Calculated properties

## In4GaBN6 in P3
LAK results
calculated energy band gap: 0.78 eV

## CdBa₂B₂O₆ in #166, on the lattice of Ba2MgB2O6
r²SCAN results
calculated energy band gap: 4.47 eV

## AlGa₃BSb₅ in #160, +3% biaxial strain in the (0001) plane
GGA-PBEsol results
calculated energy band gap: 0.00 eV

## PbCdMg₂SeTe₃ in #6
HSE06 results
calculated energy band gap: 1.77 eV

## TiCr2Ag9 in P4/mmm
optPBE-vdW results
calculated energy band gap: 0.00 eV

## PdNb in #129
HSE06 results
calculated energy band gap: 0.00 eV

## Ru₅Nb₃Ti₂ in #123, +4.5% shear strain between [001] and [110]
HISS results
calculated energy band gap: 0.00 eV

## TaAs in #109
GGA-PBEsol results
calculated energy band gap: 0.00 eV

## Ga₃ScLa₄O₁₂ in #2, on the lattice of La4AlGa3O12
B1WC results
calculated energy band gap: 6.04 eV

## Mo₂TaHfZr₄C₈ in #12, -1% biaxial strain in the (001) plane
BEEF-vdW results
calculated energy band gap: 0.00 eV

## CoRu₃WSi₅ in #99, -1.2% biaxial strain in the (001) plane
HSE06 results
calculated energy band gap: 0.00 eV

## WMnB in #127, on the lattice of MoWB
HISS results
calculated energy band gap: 0.00 eV

## Ni₃ZrGe₂Si₂ in #6, +5.4% shear strain between [010] and [100]
HSE06 results
calculated energy band gap: 0.00 eV

## Pd₂PtFe₂Mn in #99, on the lattice of MnFe2PtNi2
HSE06 results
calculated energy band gap: 0.00 eV

## C₆H₃I₃ in #19, at 6 GPa
HSE06+D3 results
calculated energy band gap: 3.48 eV

## K4Li2AlGaP4 in I222
PBE0 results
calculated energy band gap: 3.16 eV

## Zn₆MgSe₅Te₂ in #160, +1.6% biaxial strain in the (0001) plane
AM05 results
calculated energy band gap: 0.52 eV

## SnNbZr₂S₈ in #10
TPSS results
calculated energy band gap: 0.00 eV

## CdAgCsSe₂ in #119
RS-DDH results
calculated energy band gap: 1.82 eV

## HgCdMg₂Te₄ in #82, +3% biaxial strain in the (001) plane
GLLB-SC results
calculated energy band gap: 1.97 eV

## hcp Fe in #194, +1.2% shear strain between [11-20] and [1-100]
MN12-SX results
calculated energy band gap: 0.00 eV
experiment: unstrained Fe (phase not stated): band gap 0 eV (a metal, no gap)

## AgBi3S5 in C2/m, +3% biaxial strain in the (100) plane
r2SCANh results
calculated energy band gap: 1.08 eV
experiment: unstrained AgBi3S5 (C2/m): band gap 0.6 eV (polycrystal, 295 K, diffuse reflectance absorption edge)

## Y4Au3Sb in I4/mmm
LDA results
calculated energy band gap: 0.00 eV

## Ga₂AuRuLa in #129
HSE06 results
calculated energy band gap: 0.00 eV